{"formula": "Ga5PAs2Sb2", "sg": "Imm2", "case": "(100) surface, 4.2 Å film", "xc": "PBE", "surface energy [J m⁻²]": 0.4}
{"formula": "(11-20) ordered InAs0.5Sb0.5 surface", "sg": "P3m1, #156", "case": "6.8 Å film", "xc": "PBE", "surface energy [J m⁻²]": 0.3}
{"formula": "ordered PtSe1.25Te0.75", "sg": "P3m1, #156", "case": "neutral platinum antisite on the tellurium site (Pt_Te) (site 2 of 3), 36-atom cell, from the pure elements", "xc": "PET-OMat-S (machine-learned potential)", "remark": "doubtful: it includes the strain energy of another functional's geometry", "defect formation enthalpy ΔHf [eV]": 1.1}
{"formula": "zinc-blende CdTe", "sg": "F-43m", "case": "(110) surface, 4.7 Å film", "xc": "PBE", "VBM depth below vacuum [eV]": 5.4, "expt.": "ionisation energy = 5.8 eV ((110) face)"}
{"formula": "(001) Mo3Ge2Si4 surface", "sg": "C2/m, #12", "case": "18.6 Å film", "xc": "PBE", "work function φ [eV]": 4.5}
{"formula": "CNH6F", "sg": "R3m, #160", "case": "two-dimensional (2D) nanosheet, 3 layers", "xc": "PBEsol+D3(BJ)", "remark": "doubtful", "VBM depth below vacuum [eV]": 7.8}
{"formula": "(100) Mo3B2 surface", "sg": "P4/mbm, #127", "case": "6.0 Å film", "xc": "r²SCAN", "remark": "doubtful: it includes the strain energy of another functional's geometry", "surface energy [J m⁻²]": 3.2}
{"formula": "WRu3O8", "sg": "R-3", "case": "F substituting for O (next to 3 Ru), 6.25% F", "xc": "PBEsol", "average DOS within approximately ±0.4 eV of the Fermi level [states/eV per atom]": 0.584}
{"formula": "LiAlSi", "sg": "P4/nmm", "case": "(001) surface, 19.9 Å film", "xc": "PBE", "average DOS within approximately ±0.2 eV of the Fermi level [states/eV per atom]": 0.162}
{"formula": "(100) t-zirconium dioxide surface", "case": "10.8 Å film", "xc": "LDA", "VBM depth below vacuum [eV]": 6.1}
{"formula": "(001) Pd2Ga surface", "sg": "Pnma, #62", "case": "11.7 Å film", "xc": "PBEsol", "surface energy [J m⁻²]": 1.7}
{"formula": "(100) Co2Pd surface", "sg": "Immm, #71", "case": "6.5 Å film", "xc": "SevenNet-0 (machine-learned potential)", "surface energy [J m⁻²]": 2.2}
{"formula": "(010) orthorhombic iron ditelluride surface", "case": "15.6 Å film", "xc": "PBEsol", "remark": "doubtful: it includes the strain energy of another functional's geometry", "surface energy [J m⁻²]": 1.1}
{"formula": "CoTe2 (cobalt ditelluride)", "sg": "Pnnm, #58", "case": "cadmium incorporated on the cobalt sublattice (Cd_Co), 1 in 8", "xc": "AM05", "average DOS within approximately ±0.4 eV of the Fermi level [states/eV per atom]": 0.678}
{"formula": "(010) Ir3Rh surface", "sg": "C2/m, #12", "case": "4.1 Å film", "xc": "r²SCAN", "remark": "doubtful: it includes the strain energy of another functional's geometry", "surface energy [J m⁻²]": 3.0}
{"formula": "HfZrTiS6", "sg": "R3, #146", "xc": "r2SCAN+D3(BJ)", "ΔEf [eV atom⁻¹]": -1.8}
{"formula": "rocksalt lead(II) sulfide", "xc": "PBE", "compression modulus [GPa]": 52, "expt.": "bulk modulus = 58.6 GPa (295 K, Voigt-Reuss-Hill average of measured elastic constants)"}
{"formula": "MgCdZn2SeTe3", "sg": "Pm, #6", "xc": "WC", "electron band mass [m_e]": 0.10}
{"formula": "TaW", "sg": "Pm-3m, #221", "xc": "rSCAN", "average DOS within approximately ±0.4 eV of the Fermi level [states/eV per atom]": 0.692, "ΔH_mix from the Im-3m end members Ta and W [meV/atom]": -96.89}
{"formula": "YSc2AlN4", "sg": "I-4m2, #119", "xc": "MACE-MPA-0+D3(BJ) (machine-learned potential)", "ΔEf [eV atom⁻¹]": -1.7}
{"formula": "InSb (indium(III) antimonide)", "case": "neutral indium antisite on the antimony site (In_Sb), 32-atom cell", "xc": "PBE", "mean radial shift ⟨Δr⟩ of the defect's first neighbours (negative if inward) [Å]": -0.039, "largest host-atom relaxation distance [Å]": 0.039}
{"formula": "(100) Zn2CdS3 surface", "sg": "Cmc2_1, #36", "case": "5.9 Å film", "xc": "PBEsol", "electron affinity (EA) [eV]": 3.8}
{"formula": "NbS2Cl2", "sg": "C2/m", "case": "sheet, 2 layers", "xc": "PBE+D3(BJ)", "VBM depth below vacuum [eV]": 5.5}
{"formula": "hexagonal diamond silicon", "sg": "P6_3/mmc, #194", "xc": "HSE06", "computed min. direct gap [eV]": 1.794, "expt.": "Si (phase not stated): smallest direct gap = 3.4 eV (4.2 K, at Γ point)"}